Simulation summary

## LaAu [#62]
HSE results
V/N: 27.6 Å3/atom

## SbTeI [#12]
HSE results
V/N: 38.4 Å3/atom
measured: volume = 34.63 Å³/atom (diffraction)